Calculated properties

Task: estimate the DFT (PBEsol) result for ScInSe3 (I-4m2) (+3% biaxial strain in the (001) plane).
Answer: energy relative to the unstrained cell 13.92 meV/atom and mean in-plane stress, positive in tension 2.855 GPa

Q: What does DFT (PBE) give for Cs2Se2Te (Cmc21, #36) (+1.6% axial strain along [010] at fixed cross-section)?
A: The mean distance to the nearest neighbour is 3.038 Å, the shortest distance from Cs to its first shell of neighbours is 3.710 Å and the longest distance from Cs to its first shell of neighbours is 4.267 Å.

Q: What does r2SCAN meta-GGA give for MoCrO6 (Amm2) (+1.5% biaxial strain in the (001) plane)?
A: The longest distance from Cr to its first shell of neighbours is 1.785 Å and the strain normal to the (001) plane is -1.750 %.

Task: estimate the DFT (PBEsol) result for epsilon-CoSi (-4.5% axial strain along [110] at fixed cross-section).
Answer: mean distance to the nearest neighbour 2.250 Å, shortest distance from Si to its first shell of neighbours 2.239 Å and longest distance from Si to its first shell of neighbours 2.711 Å

Task: estimate the DFT (PBEsol) result for Al (Fm-3m, #225).
Answer: elastic constant C44 38.82 GPa
As measured, it has a C44 of 28.5 GPa (single crystal, 293 K, ultrasonic).

Task: estimate the DFT (PBEsol) result for Cs-I.
Answer: volume 108.6 Å³/atom
When it is measured, the volume is 110.45 Å³/atom (5 K, diffraction).

Q: What does DFT (PBEsol) give for a sheet of ZnGeCl6 (on the lattice of ZnGeBr6) (remark: without LO-TO splitting)?
A: The highest zone-center phonon is 325 cm-1.

Task: estimate the r2SCAN meta-GGA result for S4Sn3Zn (P3m1, #156).
Answer: formation energy -0.46 eV/atom

Task: estimate the PBE+D3(BJ) result for CdI2-type HfS2 (biaxially strained by +3% in the (0001) plane) (remark: without LO-TO splitting).
Answer: highest zone-center phonon 318 cm-1
As measured, unstrained HfS2 (P-3m1) has a highest zone-centre phonon of 336 cm⁻¹ (single crystal, Raman scattering).

Q: What does DFT (PBEsol) give for delafossite CuYO2 (R-3m)?
A: The lowest optical phonon at the zone centre (negative if imaginary) is 123.0 cm⁻¹, the mean electronic relative permittivity is 5.027, the long-wavelength refractive index (mean over directions) is 2.242 and the birefringence (extraordinary less ordinary index) is -0.137.

Task: estimate the DFT (PBEsol) result for BaPbSn2O6 (Amm2) (-1% biaxial strain in the (001) plane) (remark: doubtful).
Answer: hole mass (harmonic mean over directions) 1.369 m_e

Task: estimate the DFT (PBEsol) result for AgCl6Li5 (P-3m1, #164) (uniaxially strained by -1.5% along [1-100]).
Answer: energy relative to the unstrained cell 0.612 meV/atom and uniaxial stress, positive in tension -0.753 GPa

Q: What does DFT (PBE) give for a 2D sheet of ordered In0.75Ga0.25Se0.75S0.25 (strained -0.75% along both in-plane axes)?
A: The electron affinity is 4.20 eV.

Q: What does vdW-DF-cx give for B3In2N5 (Fmm2, #42) (P = 0.5 GPa)?
A: The electron effective mass is 0.47 m_e.

Q: What does DFT (PBE) give for ordered Cd0.5Zn0.5Te (P3m1, #156)?
A: The lattice constant a is 4.496 Å, the lattice constant c is 7.434 Å, the density is 5.524 g/cm³ and the mean distance to the nearest neighbour is 2.722 Å.

Task: estimate the revTPSS result for AsBaIPb (Pmm2, #25) (remark: doubtful: the gap is so narrow that the bands may be inverted).
Answer: hole mass (harmonic mean over directions) 0.853 m_e

Q: What does MACE-MPA-0 (machine-learned potential) give for CaSrSn2O6 (Pmm2)?
A: The bulk modulus is 130 GPa.

Task: estimate the DFT-LDA result for 4H-SiC (P63mc).
Answer: calculated smallest direct gap 3.289 eV
In the lab, SiC (3C, F-43m) shows a smallest direct gap of 6.0 eV (298 K).

Q: What does DFT-LDA give for CdZnSeTe (P3m1) (+0.8% uniaxial strain along [11-20])?
A: The calculated smallest direct gap is 0.489 eV.

Q: What does DFT (PBEsol) give for AuCu3-type ScIn3 (Pm-3m) (remark: doubtful)?
A: The density of states within about 0.2 eV of the Fermi level is 0.516 states/eV per atom and the mean Fermi velocity is 5.744 10⁵ m/s.

Q: What does r2SCAN+D3(BJ) give for O2Sn (P6222, #180)?
A: The volume is 22.6 Å³/atom.
Experiment gives O2Sn (P42/mnm) a volume of 11.91 Å³/atom (diffraction).

Q: What does DFT (PBEsol) give for sanmartinite (O4WZn) (uniaxially strained by -0.75% along [100])?
A: The lowest optical phonon at the zone centre (negative if imaginary) is 91.47 cm⁻¹, the mean electronic relative permittivity is 5.475 and the long-wavelength refractive index (mean over directions) is 2.340.
As measured, unstrained O4WZn (P2/c) has a refractive index of 2.2.

Q: What does r2SCAN meta-GGA give for GaPO4 (I-4)?
A: The shear modulus (Hill average) is 20.24 GPa, the Young's modulus (Hill average) is 48.77 GPa, the elastic constant C11 is 62.69 GPa, the elastic constant C12 is -10.16 GPa and the elastic constant C13 is 23.41 GPa.

Task: estimate the DFT (PBEsol) result for a 2D sheet of S3SbSc (remark: doubtful).
Answer: electron affinity 5.25 eV